First-principles data

Ge₂BiSbS₅ in Cm, uniaxial [001] strain of -1% by r²SCAN -> average volume per atom 24.8 Å³/atom
zinc-blende HgSe in F4̄3m, (001)-plane biaxial strain: +0.75% by Stillinger-Weber (force field) -> average volume per atom 28.3 Å³/atom [lab value: unstrained HgSe (F-43m): volume 28.07 Å³/atom (diffraction)]
NiCo₂PdO₄ in P2/m, (100)-plane biaxial strain: -0.75% by CHGNet 0.3.0 (machine-learned potential) -> average volume per atom 10.4 Å³/atom
WMoS4 in P-6m2 by rev-vdW-DF2 -> average volume per atom 17.9 Å³/atom
Sn₂BiNaO₆ in P4mm, under an applied pressure of 1.5 GPa by r²SCAN -> average volume per atom 13.4 Å³/atom
orthorhombic ZnSiN₂, uniaxial [010] strain of -1% by GGA-PBEsol -> average volume per atom 10.2 Å³/atom
MoWS₃Se in P3m1, (0001)-plane biaxial strain: -1.5% by GFN1-xTB (tight binding) (remark: doubtful: it relaxed to a cell whose proportions differ from the given one's by over 8%) -> average volume per atom 17.3 Å³/atom
ZrHfGe₂O₈ in C2/m by GGA-PBE -> average volume per atom 11.4 Å³/atom
Sn₃Ge in C2/c, (001)-plane biaxial strain: -3.6% by MACE-MPA-0 (machine-learned potential) -> average volume per atom 25.4 Å³/atom
SbAlNP in R3m by r²SCAN -> average volume per atom 18.4 Å³/atom
Ni₃IrGe₂Si₂ in Pm by GGA-PBEsol -> average volume per atom 13.1 Å³/atom
AlGa₄InN₆ in Cm by GFN1-xTB (tight binding) -> average volume per atom 13.5 Å³/atom